Simulation summary

MACE-MPA-0+D3(BJ) (machine-learned potential) gives rhombohedral potassium niobium oxide a volume of 13.4 Å³/atom. Experimentally, KNbO3 (P4mm) has a volume of 12.98 Å³/atom (diffraction).

PBEsol predicts that intermetallic RuRh2Ag in P3m1, #156 has a volume of 14.2 Å³/atom.

HSE06 gives FeAl (iron monoaluminide) in Imma, #74 ((001)-plane biaxial strain: +3%) (remark: doubtful: it relaxed to a cell whose proportions differ from the given one's by over 8%) a volume of 13.8 Å³/atom. When unstrained FeAl (Pm-3m) is measured, the volume is 12.32 Å³/atom (diffraction).

HSE06 predicts that KHS (potassium bisulfide) in Cmcm, #63 has a volume of 23.3 Å³/atom.